Calculated properties

At the r²SCAN+rVV10 level, GaIn₁₃MnMgLiAs₁₆ (space group P1) shows a shear modulus of 26 GPa and an elastic modulus (E) of 67 GPa.

When TaHfC2 (alloy, Fm-3m) is measured, the Young's modulus is 523.8 GPa. According to r²SCAN, TaHfC₂ (space group P4/nmm) has a shear modulus of 221 GPa and an elastic modulus (E) of 529 GPa.

At the LDA level, SnPd₆Y (space group Fm3̄m) shows a shear modulus of 67 GPa and an elastic modulus (E) of 180 GPa.

According to r²SCAN, RuSi₃₁ (space group I4̄3m) has a shear modulus of 66 GPa and an elastic modulus (E) of 161 GPa.

According to r²SCAN+rVV10, ScZr3Si4Te4 (space group P4mm) has a shear modulus of 41 GPa and an elastic modulus (E) of 97 GPa.

According to r²SCAN, AlOsTaGe (space group P4/nmm) has a shear modulus of 125 GPa and an elastic modulus (E) of 313 GPa.

According to r²SCAN, W₂BiLaO₉ (space group C2/c) has a shear modulus of 20 GPa and an elastic modulus (E) of 50 GPa.

At the r²SCAN+rVV10 level, Ti₄Tl₂O₉ (space group P1̄) shows a shear modulus of 35 GPa and an elastic modulus (E) of 90 GPa.

According to r²SCAN, LuCaBaHO₃ (space group Pnma) has a shear modulus of 52 GPa and an elastic modulus (E) of 130 GPa.

According to PBEsol, YCeN₂ (space group R3̄m) has a shear modulus of 100 GPa and an elastic modulus (E) of 251 GPa.

At the r²SCAN level, AlTiO3 (space group P-1) shows a shear modulus of 124 GPa and an elastic modulus (E) of 317 GPa.

At the r²SCAN+U level, Ta₄Ti₆Hg₄O₂₅ (space group P1̄) shows a shear modulus of 44 GPa and an elastic modulus (E) of 114 GPa.

According to r²SCAN+rVV10, ZrGe₂Te₄ (space group Cmmm) has a shear modulus of 31 GPa and an elastic modulus (E) of 75 GPa.

At the r²SCAN level, Ca2Si3O8 (space group P21/c) shows a shear modulus of 36 GPa and an elastic modulus (E) of 88 GPa.

According to r²SCAN, HfCe₂O₅ (space group Pnma) has a shear modulus of 57 GPa and an elastic modulus (E) of 147 GPa.

At the r²SCAN level, BaCo2Si2 (space group I4/mmm) shows a shear modulus of 53 GPa and an elastic modulus (E) of 130 GPa.